[DFT-HSE06] Al3GaN3P in Amm2, no. 38: calculated smallest valence-to-conduction band gap at the same k-point = 0.383 eV
[DFT-r2SCAN] In2Se4Zn in P-42m, no. 111, (001) biaxial strain, ε = +2%: elastic strain energy = 3.399 meV/atom, direction-averaged in-plane stress σip (positive for tension) = 0.969 GPa
[r2SCAN+D3(BJ)] PtSe6SnTi in R3, no. 146 (remark: doubtful: the cell and its end members may not have kept one structure): alloy formation enthalpy from the R-3 parent compounds SnPt2Se6 and SnTi2Se6 = 42.98 meV/atom
[M06-SX] ordered YSc0.5In0.5N2 in Pmmm, no. 47: calculated energy band gap = 2.04 eV
[r2SCAN+rVV10] Co3NiPdPt in R3m, no. 160: N(E) within ~0.4 eV of EF = 0.927 states/eV per atom, spin polarization near the Fermi level = -71.79 %, maximum spin magnetic moment on a single atom = 2.069 Bohr magnetons
[DFT-r2SCAN] ordered Cd0.5Hg0.25Zn0.25Se in Cm, no. 8, (001) biaxial strain, ε = -1.6%: calculated energy band gap = 0.61 eV
[DFT-r2SCAN] ordered Ta0.5Nb0.5Pt in C2/m, no. 12, (001) biaxial strain, ε = +2.4%: N(E) within ~0.2 eV of EF = 0.823 states/eV per atom, elastic strain energy = 26.30 meV/atom, direction-averaged in-plane stress σip (positive for tension) = 10.20 GPa
[DFT-r2SCAN] LiNiScSi in F-43m, no. 216 (remark: doubtful): average ε∞ = 18.74, n_avg (long-wavelength limit, mean over directions) = 4.329
[rSCAN] AuI in F-43m, no. 216: volume per atom = 33.7 Å3/atom; vs experiment: AuI (P42/ncm): volume = 32.48 Å³/atom (diffraction)
[DFT-HSE06] Se8Te3W in R-3m, no. 166, under 2 GPa: N(E) within ~0.4 eV of EF = 0.300 states/eV per atom
[DFT-r2SCAN] Al6P5Sb in P3m1, no. 156: lowest ω_opt(Γ) (< 0 if imaginary) = 47.43 1/cm, directionally averaged lattice thermal conductivity κL at room temperature = 38.42 W/m·K, in-plane (⊥ c) lattice thermal conductivity at room temperature = 51.52 W/m·K, mean κ_lat of the monoisotopic crystal at room temperature = 38.64 W/m·K
[MACE-MPA-0 (machine-learned potential)] Ba2GeO6Zr in P4/mmm, no. 123: compression modulus = 144 GPa